Simulation summary

When Sc₃TiN₂ in No. 194 (at 6 GPa) is calculated with DFT-PBEsol, the density of states within about 0.4 eV of the Fermi energy is 0.705 states/eV per atom.

When VWS3Se in P3m1 (at 2 GPa) is calculated with r2SCAN+D3(BJ), the change in cell volume is -3.915 %.

We ran DFT (r2SCAN) on La₄FeCuCo₂Ge₈ in No. 8 (at 7.5 GPa) and found that its unit cell dimension a is 8.432 Å, its b-axis lattice constant is 8.304 Å, its unit-cell parameter c is 8.597 Å, its theoretical density is 7.818 g cm⁻³, its avg. NN distance rNN is 2.516 Å and its min. Ge–1NN distance is 2.252 Å.

When GaBN₂ in No. 115 (-1% uniaxial strain along [110]) is calculated with DFT-PBEsol, the average volume per atom is 8 Å^3/atom.

As measured, ZnAl2S4 (Fd-3m) has a volume of 17.88 Å³/atom (diffraction). We ran PET-OMat-S+D3(BJ) (machine-learned potential) on ZnAl₂S₄ in No. 164 and found that its average volume per atom is 20 Å^3/atom.

When AgAu₃Bi₄O₈ in No. 44 is calculated with hybrid DFT (HSE06), the computed smallest direct gap is 2.590 eV.

We ran DFT-PBEsol on Ti₄RuPd in No. 123 and found that its density of states within about 0.2 eV of the Fermi energy is 0.673 states/eV per atom.

When InFeB₂O₆ in No. 148 (spins parallel) is calculated with hybrid DFT (HSE06), the computed bandgap energy is 3.5 eV.

Experimentally, WO3 (P21/c) has a volume of 13.22 Å³/atom (diffraction). We ran SevenNet-0 (machine-learned potential) on WO₃ in No. 60 and found that its average volume per atom is 14 Å^3/atom.

When CrMn₂ in No. 227 is calculated with RPA@r2SCAN, the ΔEf is 0.1 eV per atom.

When GeSb₂Te₄ in No. 166 (+3% biaxial strain in the (0001) plane) is calculated with DFT (r2SCAN), the average volume per atom is 30 Å^3/atom.

When BiNbO₄ in No. 36 (+1.5% biaxial strain in the (001) plane, other dimensions held) is calculated with DFT-PBEsol, the electron effective mass is 0.85 m₀.

When MgCdZnSe₃ in No. 44 is calculated with DFT-PBEsol, the average volume per atom is 26 Å^3/atom.

We ran DFT-PBEsol on CaLaIr₃Rh in No. 166 (on the lattice of SrCaIr3Rh) and found that its density of states within about 0.4 eV of the Fermi energy is 0.797 states/eV per atom.

We ran DFT-PBEsol on Mg₂HgSnSe₄ in No. 25 and found that its ΔEf is -0.7 eV per atom.

In experiments on unstrained Pt2Sn3 (P63/mmc), the volume is 21.08 Å³/atom (diffraction). When Pt₂Sn₃ in No. 11 (-1.5% biaxial strain in the (010) plane) is calculated with CHGNet 0.3.0 (machine-learned potential), the average volume per atom is 23 Å^3/atom.

When Rh₂Cu₃ in No. 166 is calculated with DFT-PBEsol, the lowest optical-branch frequency at the BZ center (negative for an imaginary mode) is 72.60 cm^-1.

When CuNbO₃ in No. 12 (+3% uniaxial strain along [100]) is calculated with SevenNet-0 (machine-learned potential), the total energy per atom referenced to zero strain is 2.052 meV atom⁻¹ and the uniaxial tensile stress (negative in compression) is 1.509 GPa.

When Mo2Pt3 in P3m1 (at 12 GPa) is calculated with DFT (r2SCAN), the density of states within about 0.2 eV of the Fermi energy is 0.793 states/eV per atom.

We ran hybrid DFT (HSE06) on Al₈N₄AsP₃ in No. 8 and found that its ΔEf is -0.8 eV per atom.

Experiment gives PbHfO3 (Pbam) a volume of 14.10 Å³/atom (100 K, diffraction). When PbHfO₃ in No. 38 is calculated with DFT (r2SCAN), the average volume per atom is 14 Å^3/atom.

When NbRu2Cu in P4/mmm is calculated with PET-OMat-S (machine-learned potential), the ΔEf is -0.1 eV per atom.

We ran DFT (r2SCAN) on CoPt₂Ni₈ in No. 12 (-1% biaxial strain in the (010) plane) and found that its computed bandgap energy is 0.0 eV.

We ran DFT-PBEsol on Sn3GeTe4 in P2/c and found that its mean bond length between the Te site and its 6 nearest neighbours is 3.098 Å.

When TaVGe in I4/mmm is calculated with DFT-PBEsol, the average volume per atom is 15 Å^3/atom.

When Eu₂H₃Cl in No. 164 is calculated with LDA+U, the magnetization M is 2.3 μ_B/atom.

We ran SG4 on Mg₂TiHg in No. 123 and found that its ΔEf is -0.1 eV per atom.

When IrMn in P4/mmm (+2.4% shear strain between [110] and [001]) is calculated with PBEsol+DMFT, the maximum long-time d-shell magnetic moment in the paramagnetic phase is 1.758 μB, the largest instantaneous d-shell moment m_inst is 2.625 μB and the quasi-particle mass in units of the bare band mass is 3.411.

We ran WC on MgTiGa₂ in No. 123 and found that its bulk elastic modulus is 91 GPa.

We ran DFT (LDA) on NiAs-type PtSn and found that its bulk elastic modulus is 161 GPa.

When B₆PBi₃Sb₂ in No. 156 is calculated with DFT-PBEsol, the bulk elastic modulus is 98 GPa.

When GaAl5P4N2 in Cm is calculated with DFT (r2SCAN), the mean bond length between the N site and its 4 nearest neighbours is 2.019 Å.